DFT results

| formula | symmetry | system | method | remark | ΔEf [eV atom⁻¹] | experiment |
|---|---|---|---|---|---|---|
| HfPdP | P-62m | - | PET-OMat-S (machine-learned potential) | - | -0.99 | - |
| CsHP | C2/m | - | DFT-HSE06 | - | -0.35 | - |
| NbRe | Cmmm | - | RPA@r2SCAN | - | -0.18 | - |
| silver bismuth sulfide | P4mm | - | GAM | - | -0.14 | AgBiS2 (phase not stated): formation enthalpy = -118.6 kJ/mol (298 K, EMF) |
| GaLaPdSi | Cmcm | - | DFT-PBEsol | - | -0.86 | - |
| C7H5BrO2 | P21 | - | r2SCAN+D3(BJ) | - | -0.25 | - |
| GeHf2O8Ti | Cmmm | - | DFT (LDA) | doubtful: it includes the strain energy of another functional's geometry | -3.20 | - |
| AuSb3Sn2 | Cc | - | DFT-r2SCAN | - | -0.01 | - |
| P3Se4 | R-3m | - | rVV10 | - | 0.17 | - |
| AlRuTi | Amm2 | - | rev-vdW-DF2 | - | -0.40 | - |
| Hf2NbMn3 | R-3m | - | optPBE-vdW | - | -0.20 | - |
| calcium metaniobate | Pbcn | - | MACE-MPA-0 (machine-learned potential) | - | -2.95 | formation enthalpy = -2664 kJ/mol, or -3.068 eV/atom (powder, 298.15 K) |
| Cd2Hg2Se5Zn | I-4m2 | - | PET-MAD-S 1.6 (machine-learned potential) | - | -0.57 | - |
| Cr4MoTa5 | P4/mmm | - | DFT-PBEsol | - | -0.04 | - |
| C2O4Pt | P21/c | - | DFT (LDA) | doubtful: it includes the strain energy of another functional's geometry | -0.98 | - |
| Ta3PdPt2 | P4/mmm | - | SOGGA11 | - | -0.59 | - |
| Ca2Ru2Zn | Immm | - | DFT-HSE06 | - | -0.10 | - |
| Ir3Si4 | R-3m | - | MACE-MPA-0 (machine-learned potential) | - | -0.52 | - |
| NbO6TaV | P42nm | ferromagnetic | rSCAN | doubtful: it includes the strain energy of another functional's geometry | -2.88 | - |
| GdAgOTe | P4/nmm | - | MACE-MPA-0 (machine-learned potential) | - | -1.89 | - |
| O8TaTi3 | R-3 | - | DFT-PBEsol | - | -2.86 | - |
| Ag3CeSb2 | P-3m1 | - | DFT-r2SCAN | - | -0.43 | - |
| C2CrMo2 | R-3m | - | DFT-HSE06 | - | 0.06 | - |
| hafnium diselenide | P63/mmc | - | HSE06+D3(BJ) | - | -1.35 | - |
| As4LiPt3Sr2 | P-4m2 | - | DFT-HSE06 | - | -0.93 | - |
| SeTe | P1 | - | DFT-HSE06 | doubtful: it includes the strain energy of another functional's geometry | 0.06 | - |
| C2P4O4Se3 | C2/c | - | DFT (LDA) | doubtful: it includes the strain energy of another functional's geometry | -0.64 | - |
| CaI3In | Cmcm | - | r2SCAN+rVV10 | - | -1.55 | - |
| Sc3Ga3WO12 | R3 | - | DFT-r2SCAN | - | -2.81 | - |
| As4Be2GeSn | I-4 | - | DFT-r2SCAN | - | -0.24 | - |
| B2 CaCd | - | - | DFT-HSE06 | doubtful: it includes the strain energy of another functional's geometry | -0.32 | - |
| Ga6Nb5 | Cmmm | - | DFT-PBEsol | - | -0.27 | - |